Simulation summary

When ScAuGe [P63mc, no. 186] (-0.5% axial strain in the [11-20] direction) is calculated with MS-PBEl, the V/N is 18.7 A^3/atom. Measurements on unstrained ScAuGe (P63mc) find a volume of 18.34 Å³/atom (diffraction).